When bismuth tellurium iodide (space group P3m1) is calculated with revTPSS, the volume is 39.9 Å³/atom.
We ran DFT-r2SCAN on Nb5Ge3 (space group I4/mcm) and found that its volume is 16.7 Å³/atom.
When alpha-sodium vanadium trioxide (space group C2/c) is calculated with optB88-vdW, the volume is 14.0 Å³/atom. In experiments on NaVO3 (Cc), the volume is 13.74 Å³/atom (diffraction).
When the barium gadolinium zinc oxide BaGd2ZnO5 (space group Pnma) is calculated with r²SCAN+D3, the volume is 14.1 Å³/atom. In experiments on it, the volume is 14.36 Å³/atom (diffraction).